Within HSE06 hybrid DFT, V6O11 (P-1, no. 2) is found to have a volume of 10.0 Å^3/atom. Experimentally, it has a volume of 10.00 Å³/atom (diffraction).

Bi2In4S9 (P2_1/m, no. 11) was studied in HSE06+D3, where its volume equals 22.4 Å^3/atom. When it is measured, the volume is 23.40 Å³/atom (diffraction).

jadeite (NaAlSi2O6) was studied in r2SCAN+rVV10, where its volume equals 9.9 Å^3/atom. Experiment gives it a volume of 10.04 Å³/atom (194 K, diffraction).

Rb2CdGeSe4 (Fddd, no. 70) was studied in r2SCAN meta-GGA, where its volume equals 50.8 Å^3/atom.

PrPdZn (P-62m, no. 189) was studied in r2SCAN meta-GGA, where its volume equals 21.2 Å^3/atom.

Within DFT (PBEsol), TaNb4C4 (I4/m, no. 87) is found to have a volume of 12.0 Å^3/atom.

Li3La3In8 (Immm, no. 71) was studied in r2SCAN+rVV10, where its volume equals 25.0 Å^3/atom.

Li4F3 (P4/mmm, no. 123) was studied in r2SCAN meta-GGA, where its volume equals 9.8 Å^3/atom.

Within r2SCAN meta-GGA, RbSnIO6 (P6_322, no. 182) is found to have a volume of 17.1 Å^3/atom.

orthorhombic BaCu2S2 was studied in r2SCAN+rVV10, where its volume equals 18.9 Å^3/atom. Measurements on it find a volume of 19.51 Å³/atom (diffraction).

In12Sb3AsO28 (C2/m) was studied in HSE06 hybrid DFT, where its volume equals 11.9 Å^3/atom.

Within r2SCAN+rVV10, AgBi3S5 (C2/m, no. 12) is found to have a volume of 24.4 Å^3/atom. Measurements on AgBi3S5 (C2/m) find a volume of 24.46 Å³/atom (diffraction).

Within r2SCAN meta-GGA, Hf3V2Ge3 (P6_3/mcm, no. 193) is found to have a volume of 16.9 Å^3/atom.

La5Ge3 (P63/mcm) was studied in r2SCAN meta-GGA, where its volume equals 30.7 Å^3/atom.

novgorodovaite (Ca2(C2O4)Cl2·2H2O) was studied in r2SCAN meta-GGA, where its volume equals 11.8 Å^3/atom. Experiment gives it a volume of 11.88 Å³/atom (diffraction).

Within r2SCAN meta-GGA, Hf2Ta2C3 (C2/m) is found to have a volume of 13.3 Å^3/atom.